## hexagonal titanium monoselenide (P6$_3$/mmc, #194)
PBEsol results
cell volume per atom: 17 Å^3/atom
experiment: volume 17.06 Å³/atom (diffraction)

## triclinic ordered As$_2$Se$_{0.5}$S$_{0.5}$ (P$\bar{1}$, #2)
r2SCAN+rVV10 results
cell volume per atom: 26 Å^3/atom

## tetragonal lanthanum vanadate (I4$_1$/amd, #141)
HSE06 results
cell volume per atom: 15 Å^3/atom
experiment: LaVO4 (P21/c): volume 13.90 Å³/atom (293 K, diffraction)

## monoclinic ordered Al$_{0.5}$In$_{0.5}$SiS$_3$ (Cm, #8), +2.4% uniaxial deformation along [100]
MACE-MPA-0+D3(BJ) (machine-learned potential) results
cell volume per atom: 21 Å^3/atom

## rhombohedral RbS$_3$Br (R3m, #160)
r²SCAN results
cell volume per atom: 34 Å^3/atom

## cubic MgTiCu$_4$ (F$\bar{4}$3m, #216)
optPBE-vdW results
cell volume per atom: 14 Å^3/atom

## YPt (Pm-3m)
SevenNet-l3i5 (machine-learned potential) results
cell volume per atom: 22 Å^3/atom

## orthorhombic Nb$_2$VAlN$_2$ (Imm2, #44)
r²SCAN results
cell volume per atom: 13 Å^3/atom

## orthorhombic HfSnO$_4$ (Cmmm, #65), external pressure of 6 GPa
TM results
cell volume per atom: 12 Å^3/atom

## rhombohedral HgGaSe$_2$ (R$\bar{3}$m, #166)
vdW-DF-C09 results
cell volume per atom: 22 Å^3/atom

## tetragonal Ta$_2$NbIn (P4/mmm, #123)
OFR2 results
cell volume per atom: 18 Å^3/atom

## orthorhombic Sr$_2$Ag (Pnnm, #58), external pressure of 2 GPa
r2SCAN+SOC results
cell volume per atom: 40 Å^3/atom

## rhombohedral ordered Al$_{0.5}$In$_{0.5}$S (R$\bar{3}$m, #166)
MACE-MPA-0 (machine-learned potential) results
cell volume per atom: 21 Å^3/atom

## VHfS4 (P-6m2)
rVV10 results
cell volume per atom: 20 Å^3/atom

## rhombohedral Be$_2$Cd$_3$Se$_5$ (R3m, #160)
MACE-MPA-0 (machine-learned potential) results
cell volume per atom: 25 Å^3/atom

## tetragonal SrRu$_2$GeP (I4mm, #107)
optB88-vdW results
cell volume per atom: 19 Å^3/atom

## tetragonal ordered Na$_{0.5}$Li$_{0.5}$AlTe$_2$ (I$\bar{4}$, #82)
LDA results
cell volume per atom: 31 Å^3/atom

## trigonal Tl$_2$SnSTe$_2$ (P3m1, #156)
PBEsol results
cell volume per atom: 29 Å^3/atom

## tetragonal Sr$_2$Cu$_2$CdO$_2$Se$_2$ (I4/mmm, #139)
r2SCAN+rVV10 results
cell volume per atom: 18 Å^3/atom

## orthorhombic Ir$_2$Ru (Immm, #71)
LDA results
cell volume per atom: 14 Å^3/atom

## tetragonal Sr$_2$PtH$_4$ (I4/mmm, #139)
BEEF-vdW results
cell volume per atom: 15 Å^3/atom

## rhombohedral VPdS$_2$ (R$\bar{3}$m, #166)
r²SCAN results
cell volume per atom: 16 Å^3/atom

## monoclinic MoPt$_2$S$_6$ (C2/m, #12)
r2SCAN+rVV10 results
cell volume per atom: 20 Å^3/atom

## orthorhombic ordered In$_{0.5}$Ga$_{0.5}$P$_{0.5}$As$_{0.5}$ (Pmn2$_1$, #31)
PET-OMat-S (machine-learned potential) results
cell volume per atom: 25 Å^3/atom

## cubic MgLaYAl (F$\bar{4}$3m, #216)
LDA results
cell volume per atom: 25 Å^3/atom

## hexagonal Hf$_5$TiS$_6$ (P$\bar{6}$2m, #189)
PBEsol results
cell volume per atom: 16 Å^3/atom

## cubic NbFeCoSi (F$\bar{4}$3m, #216)
vdW-DF-cx results
cell volume per atom: 12 Å^3/atom

## VRh2Ir (Ama2)
PBEsol results
cell volume per atom: 13 Å^3/atom

## cubic CaZnSn (F$\bar{4}$3m, #216)
MS1 results
cell volume per atom: 25 Å^3/atom
experiment: CaZnSn (P63mc): volume 23.86 Å³/atom (diffraction)

## Sc3Ag2Ir (P-3m1)
PET-OMAD-S (machine-learned potential) results
cell volume per atom: 18 Å^3/atom

## orthorhombic HfSe$_5$ (Cmcm, #63)
rVV10 results
cell volume per atom: 27 Å^3/atom

## hexagonal WVRh$_6$ (P$\bar{6}$m2, #187)
r²SCAN results
cell volume per atom: 14 Å^3/atom